Within vdW-DF-cx, triclinic ordered TiBr1.5Cl2.5 in #1 is found to have a volume of 27 Å³ per atom.

Within PBEsol, Ga2Al4P2Sb3As in P1 is found to have a volume of 25 Å³ per atom.

Within PBE, tetragonal RuCaBaO4 in #107 is found to have a volume of 14 Å³ per atom.

Within r2SCAN, rhombohedral perovskite cesium trichlorogermanate is found to have a volume of 32 Å³ per atom.

monoclinic Bi2S2Se in #10 was studied in PBE+D3(BJ), where its volume equals 26 Å³ per atom.

When InTaO4 (P2/c) is measured, the volume is 11.98 Å³/atom (diffraction). orthorhombic indium orthotantalate (InTaO4) in #36 was studied in r2SCAN, where its volume equals 13 Å³ per atom.

trigonal ordered Hg0.5Zn0.5S in #156 was studied in Stillinger-Weber (force field), where its volume equals 22 Å³ per atom.

Ba2ZrTiO6 in Fm-3m was studied in WC, where its volume equals 14 Å³ per atom.

Within GFN1-xTB (tight binding), Sn3Si in P-4m2 (remark: doubtful) is found to have a volume of 20 Å³ per atom.

Within SevenNet-0 (machine-learned potential), Ba2P in R-3m (remark: doubtful: it relaxed to a cell whose proportions differ from the given one's by over 8%) is found to have a volume of 51 Å³ per atom.

Within EAM (force field), W2TaMo in Ama2 is found to have a volume of 17 Å³ per atom.

monoclinic Sn2SiGeO8 in #6 was studied in rigid-ion Morse (force field), where its volume equals 10 Å³ per atom.